Calculated properties

When cubic YRuBi in F-43m is calculated with SCAN, the elastic stiffness coefficient c44 is 29.66 GPa, the ν_VRH is 0.334, the polycrystalline longitudinal sound velocity is 4.034 km/s, the aggregate shear-wave velocity VS is 2.013 km/s and the Debye temperature (elastic) is 233.1 K.
We ran PET-OMat-S (machine-learned potential) on trigonal Ta3NbNi8 in P3m1 and found that its elastic stiffness coefficient c44 is 63.68 GPa, its ν_VRH is 0.339, its polycrystalline longitudinal sound velocity is 5.168 km/s, its aggregate shear-wave velocity VS is 2.551 km/s and its Debye temperature (elastic) is 363.7 K.
We ran PET-MAD-S 1.6 (machine-learned potential) on trigonal CdCu3S4 in P3m1 and found that its elastic stiffness coefficient c44 is 13.18 GPa.
In the lab, BP (F-43m) shows a Poisson's ratio of 0.15 (polycrystal, derived from nanoindentation modulus and X-ray bulk modulus). We ran DFT (LDA) on hexagonal BP in P63/mmc (remark: doubtful) and found that its elastic stiffness coefficient c44 is 7.94 GPa and its ν_VRH is 0.234.